Formula	Symmetry	System	expt.	Method	Volume [Å3/atom]
delafossite CuAlO2	R-3m	uniaxial strain ∥ [0001]: +1%	unstrained CuAlO2 (R-3m): volume = 10.04 Å³/atom (diffraction)	PBEsol	10
LaNiCuGa	R3m	+1.5% uniaxial strain along [1-100]	-	PBEsol	18